{"formula": "SrTeI", "sg": "P21/c", "xc": "r2SCAN+rVV10", "effective hole mass mh* along the direction of largest mass [m0]": 4.24, "energy separation between the highest and second-highest valence bands at the VBM k-point [eV]": 0.00, "smallest vertical gap to the next band up among states near the conduction band edge [eV]": 0.00, "minimum VB1–VB2 splitting over states near the VBM [eV]": 0.00, "average effective mass of the heavier carrier [m0]": 0.51}
{"formula": "La2CoGaO6", "sg": "R-3", "case": "no spin", "xc": "r2SCAN+U", "crystallographic density Dx [g/cm3]": 7.34}
{"formula": "quartz-type GeO2", "xc": "r²SCAN", "high-frequency dielectric constant": 2.95, "wavenumber of the lowest optical phonon at the Γ point [cm-1]": 121, "wavenumber of the highest vibrational mode at the Brillouin zone center with TO–LO splitting [cm-1]": 965, "observed": "GeO2 (P42/mnm): electronic permittivity = 4.4 (along c)"}
{"formula": "L10 ZrHg", "sg": "P4/mmm", "xc": "LDA", "net spin moment [μB per atom]": 0.00}
{"formula": "PdGe2Se2", "sg": "R-3, No. 148", "xc": "r2SCAN+rVV10", "computed band-gap energy [eV]": 0.00}
{"formula": "SrOsRhP2", "sg": "P3221", "xc": "r²SCAN", "net spin moment [μB per atom]": 0.00}
{"formula": "ZrO2", "sg": "Pnma, No. 62", "xc": "r2SCAN, of the electrons alone, at long wavelengths", "refractive index": 2.180, "birefringence": 0.108, "observed": "ZrO2 (cubic, Fm-3m): refractive index = 2.17; ZrO2 (phase not stated): size of the birefringence = 0.07"}
{"formula": "AuBa3", "sg": "R-3m, No. 166", "xc": "linear response in PBEsol", "EPC constant λ": 0.26}